Calculated properties

| crystal | space group | system | method | result | expt. |
|---|---|---|---|---|---|
| ordered In0.5Ga0.375Al0.125N | Pm, No. 6 | - | LDA | computed widest gap near the Fermi level 0.542 eV; computed gap between filled and empty levels 0.542 eV | - |
| ScGe2SbTe5 | P3m1, No. 156 | neutral Sc vacancy defect, 36-atom cell | r²SCAN | computed widest gap near the Fermi level 0.332 eV; computed gap between filled and empty levels 0.000 eV | - |
| Li5AgCl6 | P-3m1, No. 164 | Se replacing Cl (site 2 of 3), 1 in 24 | HSE06 | computed widest gap near the Fermi level 3.661 eV; computed gap between filled and empty levels 0.000 eV; net spin moment of the cell 1 μB; largest spin moment on one atom 0.503 μB | - |
| Al3PAsSb | Cm, No. 8 | neutral O interstitial, 36-atom cell | PBE | computed widest gap near the Fermi level 1.040 eV; computed gap between filled and empty levels 1.040 eV | - |
| CdO | Fm-3m | - | LAK | computed widest gap near the Fermi level 0.240 eV; computed gap between filled and empty levels 0.240 eV | band gap = 0.8 eV (rock-salt, 298 K, indirect) |
| Mg2ZnO3 | Immm, No. 71 | - | PBEsol | computed widest gap near the Fermi level 2.794 eV; computed gap between filled and empty levels 2.794 eV | - |
| Ga3As2P | I-4m2, No. 119 | neutral As antisite on the P site, 30-atom cell | PBEsol | computed widest gap near the Fermi level 0.794 eV; computed gap between filled and empty levels 0.794 eV | - |
| ordered ZnGa0.5Al1.5O4 | R-3m, No. 166 | - | LDA | computed widest gap near the Fermi level 3.525 eV; computed gap between filled and empty levels 3.525 eV | - |
| ZrCl4 | P-1 | - | LDA | computed widest gap near the Fermi level 3.375 eV; computed gap between filled and empty levels 3.375 eV | - |
| BiSbSe2Te | - | neutral Se vacancy (next to 2 Bi and 1 Sb) in a sheet, 20-atom cell | HSE06@PBE | computed widest gap near the Fermi level 0.645 eV; computed gap between filled and empty levels 0.645 eV | - |
| ZrGeTe4 | Cmc2_1, No. 36 | - | r2SCAN+D3(BJ)-ATM | computed widest gap near the Fermi level 0.509 eV; computed gap between filled and empty levels 0.509 eV | optical gap = 0.5 eV (roughly, an indirect gap, at room temperature, from a Tauc plot, on bulk flakes) |
| In4YGaAl6N12 | P1, No. 1 | neutral Ga antisite on the In site (site 1 of 4), 24-atom cell | HSE06@PBE | computed widest gap near the Fermi level 2.921 eV; computed gap between filled and empty levels 2.921 eV | - |